How well do first-principles methods describe L12 TiPd3?

Volume. Calculations give 14.89 Å³/atom with rev-vdW-DF2, 14.75 Å³/atom with r2SCAN+SOC, 15.09 Å³/atom with PET-OMat-S (machine-learned potential), 14.45 Å³/atom with DFT-PBEsol, 15.17 Å³/atom with SevenNet-l3i5 (machine-learned potential), 14.26 Å³/atom with HSEsol, 15.1 Å³/atom with DFT-PBE, 14.75 Å³/atom with DFT (r2SCAN), 14.08 Å³/atom with DFT (LDA), 15.08 Å³/atom with optB88-vdW, 15.13 Å³/atom with MACE-MPA-0 (machine-learned potential), 14.75 Å³/atom with rMS-RPBEl, 14.52 Å³/atom with OFR2 and 14.67 Å³/atom with hybrid DFT (HSE06). In the lab it is 13.94 Å³/atom (diffraction).

Lattice constant a. Calculations give 3.866 Å with DFT-PBEsol, 3.923 Å with DFT-PBE and 3.893 Å with DFT (r2SCAN). Measurements give 3.82 Å (diffraction).